1. Hf4CN in Cmmm: GGA-PBEsol density of states within about 0.4 eV of the Fermi energy 0.482 states/eV per atom
2. tetragonal barium titanium oxide (Ba2TiO4) in I4/mmm, (001) surface plane, slab thickness = 6.7 Å: HSE calculated Eg^dir 3.225 eV
3. tetragonal aluminum indium gallium arsenide (AlInGa2As4) in P-42m: PET-OMat-S+D3(BJ) (machine-learned potential) volume per atom 24.2 Å^3/atom
4. Cs in Im-3m: WC (remark: doubtful: the pseudopotential, basis or grid may have caused an error) density of states within about 0.4 eV of the Fermi energy 0.882 states/eV per atom
5. monoclinic hafnium niobium sulfide (HfNbS4) in P2/m: PBE+D3(BJ) bulk modulus B 46 GPa
6. pyrite-type RuS2 in Pa-3, selenium dopant on a sulfur site, substituted fraction x = 1/16: r²SCAN unit cell dimension a 5.654 Å, average bond length at the dopant site (4 nearest neighbors) 2.379 Å, per-atom volume change ΔV/V0 1.242 %
7. tetragonal lanthanum aluminum germanide (LaAlGe) in I4_1md: r²SCAN (remark: doubtful) density of states within about 0.2 eV of the Fermi energy 0.135 states/eV per atom
8. BiScInSbTe6, sheet: GGA-PBE IP 5.16 eV
9. RuCuAl4 in R-3m, neutral Ru-on-Cu antisite, 24-atom cell, from the pure elements: PET-MAD-S 1.6 (machine-learned potential) defect formation energy -0.26 eV
10. trigonal intermetallic AgAl (10-10) in P-3m1, slab thickness = 5.1 Å: GGA-PBE E_vac − EF 4.42 eV
11. monoclinic ruthenium cobalt silicide (RuCoSi2) in P2_1, (001) surface plane, slab thickness = 9.1 Å: PET-OMat-S (machine-learned potential) specific surface energy 1.93 J/m²
12. Be2Zn4S3Se3 in P1: GGA-PBEsol unit cell dimension a 3.765 Å, unit-cell edge length b 7.541 Å, lattice constant c 8.429 Å
13. KAuS in Cmcm, P substituting for S, 1 in 8: GGA-PBEsol total magnetization of the cell 1 Bohr magnetons, maximum local spin moment 0.253 Bohr magnetons
14. monoclinic intermetallic Rh2Al9 in P2_1/c: GGA-PBEsol shortest interatomic distance 2.445 Å
15. epsilon-GaTe in P-6m2, sheet, 3 layers: optB86b-vdW IP 4.91 eV [experiment: GaTe (C2/m): ionisation energy 4.95 eV]
16. Cu3Au-type VPt3, neutral missing vanadium atom, 32-atom cell, Pt-rich growth conditions: SevenNet-0 (machine-learned potential) defect formation energy 0.27 eV
17. monoclinic hafnium tin selenide (HfSn3Se8) in P2/m: PBE+D3(BJ) formation energy per atom -0.58 eV atom⁻¹
18. monoclinic ordered GeS0.5Se0.5 in P2_1/m: HSE06@PBE calculated Eg^dir 1.772 eV [experiment: GeS0.5Se0.5 (alloy, Pnma): smallest direct gap 1.38 eV (polarised absorption and photoreflectance)]
19. orthorhombic ordered W0.5Mo0.5Se2 in Pmma: HSE06@PBE calculated E_gap 1.21 eV [experiment: W0.5Mo0.5Se2 (monolayer, P63/mmc): optical gap 1.57 eV (monolayer, 300 K, photoluminescence)]
20. tetragonal Co2NiRhAg4Cu8 in P4mm: r²SCAN calculated E_gap 0.00 eV
21. rhombohedral rhodium lead sulfide (Rh3Pb2S2) in R-3m, nitrogen dopant on a sulfur site, substituted fraction x = 1/8: r²SCAN unit cell dimension a 5.734 Å, lattice constant c 13.80 Å, average bond length at the dopant site (3 nearest neighbors) 2.014 Å, per-atom volume change ΔV/V0 -1.899 %
22. trigonal indium gallium aluminum arsenide (InGaAlAs3) in P3m1, (11-20) surface plane, slab thickness = 8.2 Å: SevenNet-0 (machine-learned potential) specific surface energy 0.46 J/m²
23. monoclinic hafnium zirconium carbide (Hf5ZrC6) in C2/m, neutral missing hafnium atom (site 1 of 3), supercell size: 24 atoms: LAK density of states within about 0.4 eV of the Fermi energy 0.311 states/eV per atom
24. hexagonal intermetallic Au2AgSn in P-6m2: rev-vdW-DF2 density of states within about 0.2 eV of the Fermi energy 0.502 states/eV per atom
25. Nb4W4Al23Zn in I4/mmm: r2SCAN+SOC density of states within about 0.4 eV of the Fermi energy 0.316 states/eV per atom
26. alpha-PbF2 (001), slab thickness = 15.7 Å: r²SCAN calculated Eg^dir 5.072 eV [experiment: bulk PbF2 (Fm-3m): band gap 5.84 eV (298 K, reflectance)]
27. tetragonal potassium nickel fluoride (K2NiF4) in I4/mmm, copper dopant on a nickel site, substituted fraction x = 1/4: GGA-PBE substitutional energy 0.71 eV
28. cubic ZrC (001), slab thickness = 14.1 Å: GGA-PBEsol density of states within about 0.2 eV of the Fermi energy 0.164 states/eV per atom
29. 2H-WS2, neutral missing tungsten atom, biaxially strained by +2.4% in the (0001) plane, cell of 24 atoms: PBE+D3(BJ) (remark: doubtful: the moment doesn't fit the electron count, so bands are partly filled on this k-mesh) total magnetization of the cell 0.689 Bohr magnetons, maximum local spin moment 0.113 Bohr magnetons
30. orthorhombic In2PBr in Pmn2_1, nanosheet, 1-layer slab: HSE06@PBE electron affinity 5.15 eV
31. cubic ordered Si0.875Ge0.125 in P-43m: PET-OMat-S (machine-learned potential) shear modulus (VRH average) 58.84 GPa, E_VRH 143.1 GPa, mixing energy relative to Si and Ge in the Fd-3m structure 7.962 meV per atom, νH 0.215, HV (empirical estimate) 8.885 GPa, longitudinal wave velocity of the polycrystalline aggregate 7.765 km/s
32. tetragonal iridium oxide (IrO2) in P4_2/mnm, (100) surface plane, slab thickness = 17.9 Å: GGA-PBEsol specific surface energy 2.25 J/m²